Calculated properties

VRhZn (P4/nmm); optB88-vdW; volume: 13.7 Å³/atom
KLiZnSe2 (I-4m2); SOGGA; volume: 22.3 Å³/atom
CsPbCl3 (No. 167); PBEsol; volume: 34.5 Å³/atom; vs measured: CsPbCl3 (Pm-3m): volume 35.22 Å³/atom (diffraction)
Ga3AlN2As2 (No. 160); PBEsol; volume: 16.6 Å³/atom
V4NiPd (No. 65), biaxially strained by -3% in the (001) plane; SevenNet-l3i5 (machine-learned potential); volume: 13.1 Å³/atom
CsBaBi (No. 129); r²SCAN; volume: 55.7 Å³/atom
Mg3WN3 (No. 63); PET-MAD-S 1.6 (machine-learned potential); volume: 11.7 Å³/atom
CaLa2HfO6 (No. 146); r²SCAN; volume: 14.8 Å³/atom
RuAsTe (P21/c); rev-vdW-DF2; volume: 20.6 Å³/atom
Te2AsPSe (No. 12); LDA; volume: 24.5 Å³/atom
In2GaAs2Sb (No. 8); r²SCAN; volume: 28.5 Å³/atom
Ti2VAu (No. 131); optB88-vdW; volume: 15.7 Å³/atom
Cs2AgNbSe4 (Fddd); HSE06; volume: 37.0 Å³/atom; vs measured: volume 34.89 Å³/atom (diffraction)
Hf4S3Se3Te2 (P3m1); r²SCAN+rVV10; volume: 25.7 Å³/atom
ZnMoS4 (No. 13); optB88-vdW; volume: 20.8 Å³/atom
ZrNb3CN3 (Amm2); PET-OMAD-S (machine-learned potential); volume: 11.0 Å³/atom